Computed values

crystal & symmetry & case & theory & remark & result & measured \\
\hline
trigonal SnGeSSe$_3$ & #156 & - & optB88-vdW & doubtful: the gap is so narrow that the bands may be crossed or inverted & theoretical minimum direct band gap 0.445 eV & - \\
wurtzite AlP & P63mc & -0.8% biaxial strain in the (0001) plane & HSE06 hybrid DFT & - & theoretical minimum direct band gap 3.399 eV & unstrained AlP (zincblende, F-43m): smallest direct gap 3.63 eV (4 K, optical) \\
tetragonal Ga$_2$NAs & #115 & under +3% shear between [110] and [001] & r2SCAN meta-GGA & doubtful: the gap is so narrow that the bands may be crossed or inverted & theoretical minimum direct band gap 0.145 eV & - \\
orthorhombic rubidium palladium selenide (Rb$_2$PdSe$_2$) & #71 & - & r²SCANh & - & theoretical minimum direct band gap 2.288 eV & - \\
tetragonal LiZnAsO$_4$ & #82 & cell parameters taken from LiZnPO$_4$ & PBEsol+D3(BJ) & - & theoretical minimum direct band gap 3.669 eV & - \\
orthorhombic CoPS & #31 & +1% axial strain in the [100] direction & HSE06 hybrid DFT & - & theoretical minimum direct band gap 1.987 eV; strain energy 1.036 meV per atom; uniaxial stress (tension positive) 2.492 GPa & - \\
orthorhombic potassium copper sulfide (KCuS) & #62 & - & B3PW91 & - & theoretical minimum direct band gap 3.442 eV & - \\
Cu2ZnZrSe4 & I-42m & - & HSE06 hybrid DFT & - & theoretical minimum direct band gap 1.803 eV & - \\
rhombohedral beryllium mercury magnesium sulfide (BeHgMg$_2$S$_4$) & #160 & - & r²SCAN+D4 & - & theoretical minimum direct band gap 1.740 eV & - \\
tetragonal beryllium zinc tin nitride (BeZnSn$_2$N$_4$) & #82 & cell parameters taken from BeZnGe$_2$N$_4$ & HSE06 hybrid DFT & - & theoretical minimum direct band gap 2.260 eV & - \\
LiAuMoO4 & I-4, No. 82 & - & HSE06 hybrid DFT & - & theoretical minimum direct band gap 3.391 eV & - \\
rhombohedral Br & #166 & - & B3LYP & - & theoretical minimum direct band gap 2.457 eV & - \\
MgGeN2 & I-42d & at 6 GPa & HSE06 hybrid DFT & - & theoretical minimum direct band gap 4.236 eV & MgGeN2 (Pna21): band gap 4.28 eV (film, optical transmittance) \\
orthorhombic Cs$_2$La$_2$ZnCdSe$_6$ & #38 & cell parameters taken from Cs$_2$La$_2$ZnCdTe$_6$ & DFT (PBEsol) & - & theoretical minimum direct band gap 1.932 eV & - \\
hexagonal sodium beryllium phosphide (NaBeP) & #187 & - & HSE06 hybrid DFT & - & theoretical minimum direct band gap 2.412 eV & - \\
cubic Mg-Ti-Ir-Al compound MgTiIrAl & #216 & +1.6% (001) biaxial strain & r²SCAN0 & - & theoretical minimum direct band gap 2.638 eV & - \\